Simulation summary

With PBEsol, we obtain for a neutral vacant germanium site (Va_{Ge}) (site 1 of 2) in monoclinic GeSi2N4 (#6) (28-atom cell) a net magnetic moment of the simulation cell (spin only) of 3.999 μB.
With rev-vdW-DF2, we obtain for a cubic RuGe(110) slab (#221) (8.5 Å film) a WF of 5.1 eV.
With PBEsol, we obtain for nickel substituting for cobalt (Ni_{Co}) in full-Heusler TiCo2Sn (6.25% Ni) (remark: doubtful: the average over energy may be far from the value at the Fermi level itself, and can even change the other way) a spin polarization around the Fermi energy of -0.29 %.
With PET-OMAD-S (machine-learned potential), we obtain for tetragonal ScZr2C3 (#139) a bulk modulus K of 205 GPa.
Calculations on a hexagonal Mn3Sn(0001) slab (#194) (4.3 Å film) with LDA (remark: doubtful: it includes the strain energy of another functional's geometry) yield a surface energy of 1.8 J/m^2.
With PBEsol, we obtain for hexagonal NbReSi (#189) a density of electronic states g(E) within roughly 0.2 eV on either side of the Fermi level of 0.701 states/eV per atom.
Calculations on the (110) surface of rock-salt TaC (Fm-3m) (11.1 Å film) with PBE yield a WF of 4.1 eV. As measured, TaC (Fm-3m) has a work function of 4.38 eV.
Calculations on monoclinic Ga2TeSe (#8) with PBE+D3(BJ) yield a harmonic mean of the directional hole effective masses of 0.307 m₀.